MgCuP [P4/nmm, No. 129] / HSE06 / calculated least direct gap 1.22 eV / calculated band gap with spin-orbit coupling 0.66 eV
C16H22STi [P-1, No. 2] / HSE06 / calculated least direct gap 3.61 eV / calculated band gap with spin-orbit coupling 3.59 eV
(C12H14N2)Br2 [P-1, No. 2] / HSE06 / calculated least direct gap 3.25 eV / calculated band gap with spin-orbit coupling 3.14 eV
Li2BaPH [Cmcm, No. 63] / HSE06 / calculated least direct gap 1.93 eV / calculated band gap with spin-orbit coupling 1.93 eV
UPCl10 [P-1, No. 2] / HSE06 / calculated least direct gap 3.80 eV
La(OH)Se [P21/m, No. 11] / HSE06 / calculated least direct gap 3.62 eV / calculated band gap with spin-orbit coupling 3.15 eV / calculated least direct gap with spin-orbit coupling 3.51 eV
CaPbTeO6 [P312, No. 149] / r2SCAN / calculated least direct gap 2.53 eV / calculated band gap with spin-orbit coupling 2.32 eV
Ca2HoUO6 [R3, No. 146] / r²SCAN+U (remark: 4f levels left out) / calculated least direct gap 2.77 eV / calculated band gap with spin-orbit coupling 2.43 eV
Ca2MgBi2 [Cmc21] / GW (G0W0@r²SCAN) / calculated least direct gap 1.33 eV / quasiparticle weight at valence top 0.77 / quasiparticle weight at conduction bottom 0.76 / calculated band gap with spin-orbit coupling 0.68 eV / calculated least direct gap with spin-orbit coupling 0.93 eV
KLaS2 [R-3m] / HSE06 / calculated least direct gap 3.78 eV / calculated band gap with spin-orbit coupling 3.44 eV [experimental value: KLaS2 (R-3m): optical gap = 3.82 eV (at room temperature, from the photoluminescence excitation spectrum, on a lightly Eu-doped single crystal)]
CsMnCmSe3 [Cmcm, No. 63] / HSE06 / calculated least direct gap 2.95 eV / calculated band gap with spin-orbit coupling 2.86 eV
TaTe2Br6 [P-1] / HSE06 / calculated least direct gap 1.35 eV / calculated band gap with spin-orbit coupling 1.36 eV / calculated least direct gap with spin-orbit coupling 1.41 eV